Compound & Symmetry & Case & Method & Remark & Result & observed \\
\hline
In$_2$Sc$_4$YN$_7$ & R3m, no. 160 & - & PET-OMAD-S (machine-learned potential) & - & bulk modulus B$_0$ 186 GPa & - \\
Ru$_2$Mg$_3$ & P4$_1$32, no. 213 & - & GGA-PBE & - & cell length a 6.951 angstrom; crystal density 5.440 g/cm3; mean nearest-neighbour distance 2.712 angstrom; shortest Ru–neighbor distance in the first coordination shell 2.553 angstrom; distance from Ru to its farthest first-shell neighbor 2.974 angstrom & a = 6.935 Å (293 K, diffraction) \\
Y6ScGaN8 & C2/m & - & GGA-PBEsol & doubtful: the gap is so narrow that the bands may be inverted & average electron effective mass 0.19 m0 & - \\
CoPt3GeSi3 & Pm & -2% biaxial strain in the (010) plane & GGA-PBE & - & cell volume per atom 14.5 Å3/atom & - \\
KSrCO3F & P-6m2 & -0.75% uniaxial strain along [0001] & r²SCAN & - & total (electronic + ionic) dielectric constant 12.7 & - \\
ordered MoS$_{0.5}$SeTe$_{0.5}$ & P3m1, no. 156 & ordered P3m1 structure with 4% unlike-atom pairs & PBE+D3(BJ) & - & E$_{form}$ -0.64 eV per atom & - \\
L12 Ru$_3$Nb & - & under an applied pressure of 2.5 GPa & MACE-MPA-0 (machine-learned potential) & without LO-TO splitting & highest phonon wavenumber at q = 0 (without LO–TO splitting) 165 1/cm & - \\
AgNb$_3$ & P2/m, no. 10 & - & PET-OMAD-S (machine-learned potential) & - & arithmetic mean of the Voigt and Reuss shear moduli 42.10 GPa; Hill-averaged Young's modulus 115.5 GPa; Poisson's ratio (Voigt–Reuss–Hill average) 0.371; longitudinal sound velocity v$_l$ (polycrystalline) 4.707 km/s; polycrystalline transverse sound velocity 2.130 km/s; θ$_D$ from the mean sound velocity 276.5 K & - \\
Ti$_2$ZrBa$_3$O$_9$ & Amm2, no. 38 & +2% biaxial strain parallel to (001) & GGA-PBEsol & doubtful & direction-averaged hole mass m$_h$ (harmonic mean) 1.392 m0 & - \\
Nb$_3$ZrHf$_2$N$_6$ & P3m1, no. 156 & - & LDA & - & E$_{form}$ -1.82 eV per atom & - \\
K3Sb & P63/mmc & - & GGA-PBEsol & - & crystal density 2.367 g/cm3; mean nearest-neighbour distance 3.510 angstrom; cell length a 6.020 angstrom; c lattice constant 10.69 angstrom; mean bond length between the Sb site and its 11 nearest neighbours 3.727 angstrom & density = 2.35 g/cm³ (hexagonal, calculated density), a = 6.03, c = 10.69 Å (α) \\
Si$_2$CGe & P$\bar{4}$m2, no. 115 & uniaxial [100] strain of -1% & GGA-PBE & - & density of states within about 0.2 eV of the Fermi energy 0.186 states/eV per atom; uniaxial stress (tension positive) 0.777 GPa & - \\
AlTaN & P4/nmm, no. 129 & - & optB88-vdW & - & calculated band gap E$_g$ 0.00 eV & - \\
SnCuS$_2$ & P4mm, no. 99 & - & rev-vdW-DF2 & doubtful & c lattice constant 3.733 angstrom & - \\
ordered PtGe$_{0.25}$Si$_{0.75}$ & Pm, no. 6 & +2.4% biaxial strain parallel to (100) & GGA-PBE & - & cell volume per atom 16.1 Å3/atom & - \\
ordered Ta$_{0.5}$Nb$_{0.5}$C & Pm, no. 6 & using the TaNbN$_2$ cell parameters & r2SCAN+rVV10 & - & calculated band gap E$_g$ 0.00 eV & - \\
ordered Sc$_{0.8}$Ga$_{0.2}$N & R$\bar{3}$m, no. 166 & - & GGA-PBEsol & doubtful: the gap is so narrow that the bands may be inverted & direction-averaged hole mass m$_h$ (harmonic mean) 0.620 m0 & - \\
VHf$_2$TiO$_8$ & P2, no. 3 & using the TiHf$_2$NbO$_8$ cell parameters & RPBE & - & magnetization M 0.08 Bohr magnetons per atom & - \\
MoTiSe$_4$ & Pmma, no. 51 & under an applied pressure of 2 GPa & PBE+D3(BJ) & - & cell volume per atom 19.5 Å3/atom & - \\
Ru$_2$NbSr$_3$O$_9$ & Cmmm, no. 65 & - & revPBE & - & calculated band gap E$_g$ 0.00 eV & - \\
CoRu & P3m1, no. 156 & +2% biaxial (0001) strain at constant perpendicular cell length & GGA-PBEsol & - & density of states within about 0.2 eV of the Fermi energy 1.107 states/eV per atom; spin polarisation near the Fermi level -4.09 %; maximum local spin moment 1.498 Bohr magnetons; ΔE vs. the undeformed cell 19.47 meV atom⁻¹; average in-plane stress (σ$_{xx}$ + σ$_{yy}$)/2 (tensile > 0) 12.31 GPa & - \\
SnCa$_3$I$_8$ & P3m1, no. 156 & +1% biaxial strain parallel to (0001) & GGA-PBEsol & - & calculated band gap E$_g$ 1.99 eV & - \\
KLaSn2O6 & P4/mmm & +2% biaxial strain in the (001) plane & HSE06@PBE & - & calculated band gap E$_g$ 2.82 eV & - \\
TiZrHfN$_3$ & I4mm, no. 107 & +0.75% biaxial strain parallel to (100) & SevenNet-l3i5 (machine-learned potential) & - & ΔE vs. the undeformed cell 1.620 meV atom⁻¹; average in-plane stress (σ$_{xx}$ + σ$_{yy}$)/2 (tensile > 0) 3.054 GPa & - \\